Simulation summary

[optB86b-vdW] BiLiO2 (space group P4mm): volume = 14.1 Å³/atom; vs measured: BiLiO2 (Ibam): volume = 14.51 Å³/atom (diffraction)
[r2SCAN+U] MnCrO2(OH)2 (space group Cc): energy of formation = -1.79 eV/atom
[r2SCAN] TaWC2 (space group P63/mmc): density = 14.69 g/cm³, energy above competing phases = 228 meV/atom, cohesive energy = 7.99 eV/atom, states at Fermi level = 0.32 per eV per atom
[r2SCAN+rVV10] InCd2LiSe4 (space group Pc): volume = 27.0 Å³/atom
[r2SCAN] TcK2OF4 (space group P4/mmm): largest atomic moment = 1.43 μB, magnetisation = 0.00 T
[r2SCAN] Na4KRbAs2 (space group R-3m): volume = 25.5 Å³/atom
[r2SCAN] Be4FeTi (space group F-43m): net moment = 0.00 μB/atom
[HSE06] SnPtBr6 (space group R-3): theoretical band gap = 1.59 eV
[r2SCAN+rVV10] chalcopyrite lithium indium telluride: shear modulus = 11.5 GPa, Young's modulus = 30 GPa
[HSE06] TiCrCs2N4 (space group F-43m): theoretical band gap = 1.17 eV
[r2SCAN] CaFe3O5 (space group Cmcm): volume = 10.5 Å³/atom; vs measured: volume = 10.62 Å³/atom (diffraction)
[r2SCAN] Pb4Hg3Pd3 (space group Im-3m): energy of formation = -0.18 eV/atom
[r2SCAN+U+rVV10] VO (vanadium monoxide) (space group P63/mmc): density = 5.63 g/cm³, energy above competing phases = 34 meV/atom; vs measured: VO (rock-salt, Fm-3m): density = 5.758 g/cm³ (287 K)
[r2SCAN+U] NiMnO5P (space group C2/c): largest atomic moment = 3.41 μB, magnetisation = 0.27 T, lead of parallel spins over the best other order = -9 meV per magnetic atom
[HSE06] Tl3SiTe3 (space group R-3): theoretical least direct gap = 1.75 eV
[r2SCAN] HgPb3Br6 (space group P21/m): volume = 33.4 Å³/atom